Calculated properties

With r²SCAN, we obtain for PdCo2PtGe2 (Amm2, No. 38) (external pressure of 4.5 GPa) a net spin moment of 0.00 μB per atom.
Calculations on FePt2Pd6 (C2/m, No. 12) (strained +3% in shear between [001] and [010]) with GGA-PBEsol yield a net spin moment of 0.55 μB per atom.
With HSE06+D3, we obtain for NbOBrI2 (C2/m, No. 12) (external pressure of 1 GPa) a theoretical minimum direct energy gap of 1.514 eV.
With HSE, we obtain for Ca2Ni2O5 (P4/mmm, No. 123) (remark: doubtful) a theoretical bandgap energy of 0.92 eV.
With PET-OMat-S (machine-learned potential), we obtain for Ta2IrNi8 (C2/m, No. 12) a GH of 86.29 GPa, an E_VRH of 228.8 GPa, a Voigt-Reuss-Hill Poisson ratio ν_VRH of 0.325, a speed of sound (longitudinal, polycrystalline) of 5.159 km s⁻¹, a polycrystalline transverse sound velocity of 2.625 km s⁻¹ and a Debye temperature (elastic) of 379.0 K.
With r2SCAN+rVV10, we obtain for Bi3SbTe6 (R-3m, No. 166) a theoretical bandgap energy of 0.50 eV.
With SCAN, we obtain for Fe3GaSn2 (P6/mmm, No. 191) (remark: not the ground state) a mean density of states in a window of roughly ±0.2 eV centred on EF of 0.390 states/eV per atom, a spin polarization around the Fermi energy of -21.59 % and a highest spin moment of any atom of 2.291 Bohr magnetons.
With LDA, we obtain for RhFe7 (Fm-3m) a mean density of states in a window of roughly ±0.2 eV centred on EF of 1.873 states/eV per atom, a spin polarization around the Fermi energy of -15.83 % and a highest spin moment of any atom of 2.472 Bohr magnetons.
With HSE, we obtain for Sc2CuAgO4 (P-6m2, No. 187) a theoretical bandgap energy of 3.15 eV.
With MS-B86bl, we obtain for MgZrPdZn (F-43m) a mean density of states in a window of roughly ±0.2 eV centred on EF of 0.503 states/eV per atom and an average vF of 4.095 10⁵ m/s.
Calculations on A15 tantalum metal with r²SCAN yield an average volume per atom of 18.5 Å³ per atom. As measured, Ta (P-421m) has a volume of 18.34 Å³/atom (diffraction).
Calculations on SnGe3O8 (C2/m, No. 12) with GGA-PBEsol yield an E_form of -1.76 eV/atom.
Calculations on Sr2TeSe (P4/mmm, No. 123) with evGW0@r2SCAN yield a theoretical minimum direct energy gap of 2.152 eV.
With HSE, we obtain for In3Ga3PAs5 (R3, No. 146) (ε_[0001] = +0.5%, uniaxial) a theoretical bandgap energy of 0.47 eV.
Calculations on VCr2MgB4 (Pmmm, No. 47) with r²SCAN yield a mass density of 4.968 g/cc, a mean distance to the closest neighbouring atom of 1.988 angstrom, an a of 2.940 angstrom, a length of lattice vector b of 2.971 angstrom, a c of 8.512 angstrom and an average distance from the Mg site to its 2 nearest neighbors of 2.409 angstrom.
With GLLB-SC, we obtain for C4H6I2N2Zn (Cmcm) (at 8 GPa) an electron effective mass of 1.09 mₑ.
Calculations on PbHfS3 (R3c, No. 161) (-1.6% isotropic strain within the (0001) plane) with GGA-PBEsol yield an average volume per atom of 23.0 Å³ per atom. Measurements on unstrained PbHfS3 (Pnma) find a volume of 23.40 Å³/atom (diffraction).
Calculations on Al6N2P3Sb (Pm, No. 6) with r²SCAN (remark: doubtful: the result may have an error that comes from the set-up or the analysis) yield an average Al-site bond length (first coordination sphere) of 2.188 angstrom.
With GGA-PBEsol, we obtain for W4GeC2As (P-6m2, No. 187) a mean density of states in a window of roughly ±0.2 eV centred on EF of 0.488 states/eV per atom.
With r²SCAN, we obtain for CdSnBi2 (Pmmn, No. 59) an average volume per atom of 29.4 Å³ per atom.
Calculations on Pd9Ni2S (P4/mmm, No. 123) with HSE yield a theoretical bandgap energy of 0.00 eV.
Calculations on Cr3Au (Pm-3n, No. 223) (in the unit cell of V3Au) with HSE03 yield a net spin moment of 2.23 μB per atom.
Calculations on Hf2TaGe2 (P4/mbm, No. 127) with GGA-PBEsol yield an average volume per atom of 17.5 Å³ per atom.
Calculations on HfZrTi2Cu4Si8 (I4mm, No. 107) (strained +1.5% in shear between [110] and [001]) with r²SCAN yield a mean density of states in a window of roughly ±0.4 eV centred on EF of 0.385 states/eV per atom, a total energy per atom referenced to zero strain of 1.201 meV atom⁻¹ and a shear stress τ of 1.784 GPa.